First-principles data

SrAgAsO4 [Cmcm, orthorhombic], at the lattice parameters of CaAgAsO4 by MACE-MPA-0+D3(BJ) (machine-learned potential) (remark: without LO-TO splitting) => highest zone-center phonon frequency 847 cm-1
ordered Ba0.5Ca0.5AuZn [P-3m1, trigonal] by HSE06 (remark: without LO-TO splitting) => highest zone-center phonon frequency 187 cm-1
ordered Mg0.2Cd0.8S [R3m, rhombohedral], (11-20)-plane biaxial strain: -1.2% by PBEsol (remark: without LO-TO splitting) => highest zone-center phonon frequency 370 cm-1
B20 nickel monosilicide [P2_13, cubic], (001)-plane biaxial strain: -3% by HSE06 (remark: without LO-TO splitting) => highest zone-center phonon frequency 401 cm-1; vs lab value: NiSi (Pnma): highest zone-centre phonon = 398 cm⁻¹ (film, Raman scattering at room temperature)
intermetallic MgTiGa2 [P4/mmm, tetragonal], -0.8% uniaxial deformation along [001] by r²SCAN (remark: without LO-TO splitting) => highest zone-center phonon frequency 328 cm-1
ordered TaW0.5Mo0.5P2 [P3m1, trigonal] by PET-OMAD-S (machine-learned potential) (remark: without LO-TO splitting) => highest zone-center phonon frequency 437 cm-1
MnCo [Pmma], at 8 GPa by optB86b-vdW (remark: without LO-TO splitting) => highest zone-center phonon frequency 336 cm-1
ordered Cd0.75Zn0.25Pt [I4/mmm, tetragonal] by HSE06 (remark: without LO-TO splitting) => highest zone-center phonon frequency 187 cm-1
intermetallic MnCo3Ga4 [P4/mmm, tetragonal], +1% uniaxial deformation along [001] by PET-OMat-S (machine-learned potential) (remark: doubtful: it relaxed to a cell whose proportions differ from the given one's by over 8%; without LO-TO splitting) => highest zone-center phonon frequency 246 cm-1
strontium hafnium oxide (Sr6HfO8) [Fm-3m, cubic] by r²SCAN (remark: without LO-TO splitting) => highest zone-center phonon frequency 582 cm-1
RbCsMgBrCl3 [I4mm, tetragonal], (001)-plane biaxial strain: +3%, cell clamped out of plane by PET-OMAD-S (machine-learned potential) (remark: without LO-TO splitting) => highest zone-center phonon frequency 285 cm-1
BeAg2TiSe4 [I-4], at 2 GPa by PBEsol (remark: without LO-TO splitting) => highest zone-center phonon frequency 483 cm-1
cadmium germanium diphosphide chalcopyrite, (110)-plane biaxial strain: -2% by HSE06 (remark: without LO-TO splitting) => highest zone-center phonon frequency 408 cm-1
TaCoGe [P4/nmm], +1.5% uniaxial strain along [001], other dimensions held by PBEsol (remark: without LO-TO splitting) => highest zone-center phonon frequency 318 cm-1
GaBP2 [P3m1, trigonal], +2% uniaxial deformation along [1-100] by r²SCAN (remark: without LO-TO splitting) => highest zone-center phonon frequency 712 cm-1
L12 Ni3Fe [Pm-3m, cubic] by PBEsol (remark: without LO-TO splitting) => highest zone-center phonon frequency 288 cm-1
HfSSe [P3m1] by PET-OMat-S+D3(BJ) (machine-learned potential) (remark: without LO-TO splitting) => highest zone-center phonon frequency 321 cm-1
Ga6AlAsSb6 [Imm2, orthorhombic], +1% uniaxial deformation along [100] by r²SCAN (remark: without LO-TO splitting) => highest zone-center phonon frequency 323 cm-1
ordered Ta0.5Nb0.5As2 [Cm, monoclinic], -1.5% uniaxial deformation along [001] by PBEsol (remark: without LO-TO splitting) => highest zone-center phonon frequency 295 cm-1
lutetium copper germanide (LuCuGe) [P6_3/mmc, hexagonal] by PBEsol (remark: without LO-TO splitting) => highest zone-center phonon frequency 255 cm-1
V3SnN [Pm-3m] by r²SCAN (remark: without LO-TO splitting) => highest zone-center phonon frequency 616 cm-1
TiSiC2 [R3m, rhombohedral], (0001)-plane biaxial strain: +2%, cell clamped out of plane by r²SCAN (remark: without LO-TO splitting) => highest zone-center phonon frequency 798 cm-1
intermetallic MnPd2Pb [Fm-3m, cubic], (001)-plane biaxial strain: +2.4%, cell clamped out of plane by HSE06 (remark: without LO-TO splitting) => highest zone-center phonon frequency 144 cm-1
zinc-blende BeSe [F-43m], -0.5% biaxial strain in the (001) plane by PBEsol (remark: without LO-TO splitting) => highest zone-center phonon frequency 513 cm-1; vs lab value: BeSe (F-43m): highest zone-centre phonon = 501 cm⁻¹ (film, Raman scattering)